Calculated properties

Within r2SCAN, PtSc2Li (Fm-3m) is found to have a cell volume per atom of 17.8 Å^3/atom. LiB5S2 (I422) was studied in PBE, where its cell volume per atom equals 11.7 Å^3/atom. In experiments on Li6NBr3 (Fm-3m), the volume is 17.59 Å³/atom (diffraction). Li6NBr3 (P21/c) was studied in r2SCAN, where its cell volume per atom equals 17.7 Å^3/atom. Within r2SCAN+U, Cr2MgSiO6 (P-1) is found to have a cell volume per atom of 10.0 Å^3/atom. Within r2SCAN+D4, C3NClO4 (P3m1) is found to have a cell volume per atom of 16.5 Å^3/atom. VCoSbAs (P3m1) was studied in r2SCAN, where its cell volume per atom equals 16.9 Å^3/atom. Within PBE, Al2Mg6B6O5 (R-3m) is found to have a cell volume per atom of 9.5 Å^3/atom. SrCaEuO3 (C2/c) was studied in r2SCAN, where its cell volume per atom equals 15.8 Å^3/atom. NaRb3I2 (P-3m1) was studied in r2SCAN+rVV10, where its cell volume per atom equals 55.7 Å^3/atom. Within r2SCAN+rVV10, RbSbSe2 (C2/c) is found to have a cell volume per atom of 35.4 Å^3/atom. CuPtPd2 (P42/mmc) was studied in r2SCAN, where its cell volume per atom equals 14.3 Å^3/atom. When Os3Ca2B5 (C2) is measured, the volume is 14.06 Å³/atom (diffraction). Within PBE, Os3Ca2B5 (C2) is found to have a cell volume per atom of 14.2 Å^3/atom. Within r2SCAN, NiMg3As2 (P-3m1) is found to have a cell volume per atom of 17.6 Å^3/atom. Within r2SCAN, Eu2SrCl6 (Immm) is found to have a cell volume per atom of 28.1 Å^3/atom. Within LDA, Nb2Se3S (P3m1) is found to have a cell volume per atom of 20.2 Å^3/atom. Within r2SCAN+rVV10, GaPb2Cl7 (Cmc21) is found to have a cell volume per atom of 28.1 Å^3/atom. Bi4Rh6Ba (P-6m2) was studied in r2SCAN, where its cell volume per atom equals 20.4 Å^3/atom. NaAgZn2As2 (P4/nmm) (no spin) was studied in r2SCAN, where its cell volume per atom equals 19.8 Å^3/atom. IrSi3BAs4 (P1) was studied in LDA, where its cell volume per atom equals 16.9 Å^3/atom. Within PBE, Ga3Ni5Tb4 (Pm) is found to have a cell volume per atom of 17.8 Å^3/atom. Co2Na3O4 (C2/c) was studied in r2SCAN, where its cell volume per atom equals 12.1 Å^3/atom. Within r2SCAN, PdRhLiAs (P4/nmm) is found to have a cell volume per atom of 13.6 Å^3/atom. NaTaS2 (P63/mmc) was studied in r2SCAN, where its cell volume per atom equals 17.6 Å^3/atom. Ni4ZrSi2 (P42/mnm) (non-spin-polarized) was studied in r2SCAN, where its cell volume per atom equals 12.5 Å^3/atom. Pt2Li5H12 (R-3m) was studied in r2SCAN, where its cell volume per atom equals 8.7 Å^3/atom. As measured, CrO2H (Pmn21) has a volume of 7.82 Å³/atom (diffraction). CrO2H (Pa-3) was studied in r2SCAN+rVV10, where its cell volume per atom equals 7.4 Å^3/atom. Within PBE, MnKI4 (Fdd2) is found to have a cell volume per atom of 54.8 Å^3/atom. Experiment gives Bi2Ni3S2 (C2/m) a volume of 18.28 Å³/atom (diffraction). Within r2SCAN, Bi2Ni3S2 (R-3m) is found to have a cell volume per atom of 22.3 Å^3/atom. Within PBE, Pd5Ba (P6/mmm) is found to have a cell volume per atom of 19.8 Å^3/atom. SnCaS2 (Cmcm) was studied in r2SCAN+rVV10, where its cell volume per atom equals 23.4 Å^3/atom. Within r2SCAN+rVV10, Zr2Mg7S11 (C2/m) is found to have a cell volume per atom of 19.3 Å^3/atom. Within r2SCAN, ScMnBe4 (F-43m) is found to have a cell volume per atom of 10.9 Å^3/atom.